{"formula": "chalcopyrite cadmium silicon diarsenide", "measured": "band gap = 1.55 eV (chalcopyrite)", "xc": "HSE06", "computed widest gap near the Fermi level [eV]": 1.461, "computed gap between filled and empty levels [eV]": 1.461}
{"formula": "LiNbO3-type lithium metatantalate", "measured": "band gap = 4.71 eV (UV absorption edge)", "xc": "r²SCAN+D3(BJ)-ATM", "computed widest gap near the Fermi level [eV]": 4.381, "computed gap between filled and empty levels [eV]": 4.381}
{"formula": "orthorhombic calcium zirconium oxide", "xc": "HSE06", "computed widest gap near the Fermi level [eV]": 5.674, "computed gap between filled and empty levels [eV]": 5.674}
{"formula": "As1 B4 P2 Sb1", "sg": "R3m", "xc": "HSE06", "computed widest gap near the Fermi level [eV]": 0.932, "computed gap between filled and empty levels [eV]": 0.932}
{"formula": "Tl2HgSiSe4", "sg": "I-42m", "xc": "N12-SX", "computed widest gap near the Fermi level [eV]": 1.509, "computed gap between filled and empty levels [eV]": 1.509}
{"formula": "Ba3 Po1 Se2", "sg": "P-3m1", "case": "neutral Ba vacancy (V(Ba)) (next to 6 Se), supercell of 24 atoms", "xc": "optB88-vdW", "computed widest gap near the Fermi level [eV]": 1.795, "computed gap between filled and empty levels [eV]": 0.000}
{"formula": "reidite (zirconium orthosilicate)", "sg": "I41/a", "case": "As-for-O substitution (As(O)), substituted fraction x = 1/16", "measured": "undoped ZrSiO4 (phase not stated): band gap = 6.5 eV (approximate)", "xc": "DSH", "computed widest gap near the Fermi level [eV]": 2.502, "computed gap between filled and empty levels [eV]": 2.502, "net spin moment of the cell [μB]": 1, "largest spin moment on one atom [μB]": 0.345}
{"formula": "Sr2ScNbO6", "sg": "C2/m", "case": "N substituting for O (5-fold site), 1 in 24", "xc": "HSE06", "remark": "doubtful", "computed widest gap near the Fermi level [eV]": 2.038}
{"formula": "Al1 B1 In1 P3", "sg": "P3m1", "xc": "HSE06", "computed widest gap near the Fermi level [eV]": 1.070, "computed gap between filled and empty levels [eV]": 1.070}
{"formula": "Mo1 Se3 Te1 W1", "sg": "P-6m2", "case": "As-for-Se substitution (As(Se)) (site 2 of 3), substituted fraction x = 1/18", "xc": "HSE06", "computed widest gap near the Fermi level [eV]": 0.569, "computed gap between filled and empty levels [eV]": 0.000}
{"formula": "As1 Cu1 S4 Sn1", "sg": "Imma", "case": "neutral S vacancy (V(S)) (2-fold site), supercell of 28 atoms", "xc": "HSE06", "computed widest gap near the Fermi level [eV]": 0.501, "computed gap between filled and empty levels [eV]": 0.501}
{"formula": "lithia", "sg": "Fm-3m", "case": "Pd-for-Li substitution (Pd(Li)), substituted fraction x = 1/32", "measured": "undoped Li2O (Fm-3m): optical gap = 6.6 eV (optical absorption)", "xc": "sX-LDA", "computed widest gap near the Fermi level [eV]": 2.469, "computed gap between filled and empty levels [eV]": 1.526, "net spin moment of the cell [μB]": 1, "largest spin moment on one atom [μB]": 0.742}
{"formula": "Cu1 Hf2 Na1 Se5", "sg": "P21/m", "xc": "r²SCAN+D3(BJ)", "computed widest gap near the Fermi level [eV]": 0.746, "computed gap between filled and empty levels [eV]": 0.746}
{"formula": "lithium indium sulfide", "sg": "Pna21", "measured": "band gap = 3.57 eV (orthorhombic wurtzite-type (beta-NaFeO2 type), single crystal, 300 K, optical absorption edge)", "xc": "M06-2X", "computed widest gap near the Fermi level [eV]": 5.653, "computed gap between filled and empty levels [eV]": 5.653}
{"formula": "zirconium oxide", "sg": "C2/m", "measured": "ZrO2 (P21/c): band gap = 5.5 eV", "xc": "HSE06", "computed widest gap near the Fermi level [eV]": 5.732, "computed gap between filled and empty levels [eV]": 5.732}
{"formula": "N6 Zn1", "sg": "P1", "case": "Ni-for-Zn substitution (Ni(Zn)), substituted fraction x = 1/4", "xc": "PBEsol", "remark": "doubtful: it relaxed to a cell whose proportions differ from the given one's by over 8%", "computed widest gap near the Fermi level [eV]": 1.102, "computed gap between filled and empty levels [eV]": 0.784}